Calculated properties

## cubic FeO (No. 225), biaxially strained by +0.8% in the (111) plane
DFT-LDA results
calculated band gap: 0.00 eV

## orthorhombic BaSnTi2O6 (No. 38)
DFT (PBEsol) results
calculated band gap: 1.20 eV

## monoclinic Ca2VN3 (No. 15), at p = 6 GPa
DFT (PBEsol) results
calculated band gap: 1.74 eV

## hexagonal InScO3 (No. 194), biaxially strained by +1% in the (0001) plane
WC results
calculated band gap: 2.17 eV

## cubic ZnO (No. 216), biaxially strained by -2% in the (111) plane
GW (G₀W₀@PBE) results
calculated band gap: 1.69 eV
expt.: unstrained ZnO (zinc blende, F-43m): band gap = 3.27 eV

## monoclinic PbMg2SeTe2 (No. 8)
HSE06@PBE results
calculated band gap: 1.72 eV

## rhombohedral B2O3 (No. 167), biaxially strained by +1% in the (0001) plane
r2SCAN meta-GGA results
calculated band gap: 5.30 eV
expt.: unstrained B2O3 (amorphous): optical gap = 7.2 eV

## Pd2LiBi (Pm-3m)
r2SCAN meta-GGA results
calculated band gap: 0.00 eV

## rhombohedral Mg4TeSe3 (No. 160)
HSE06 hybrid DFT results
calculated band gap: 2.37 eV

## SrPbTi2O6 (P4/mmm), +1.5% biaxial strain in the (001) plane
r2SCAN meta-GGA results
calculated band gap: 2.25 eV
expt.: Pb0.5Sr0.5TiO3 (alloy): optical gap = 3.55 eV (film)

## cinnabar-type HgO, +1.5% equibiaxial strain in (0001), other strain components zero
DFT-LDA results
calculated band gap: 1.22 eV
expt.: unstrained HgO (Pnma): band gap = 2.2 eV (at an unstated temperature)

## hexagonal MoSSe (No. 186)
HSE06@PBE results
calculated band gap: 1.11 eV
expt.: MoSSe (P3m1): band gap = 1.96 eV (film, 1 layer, 13 K, scanning tunnelling spectroscopy)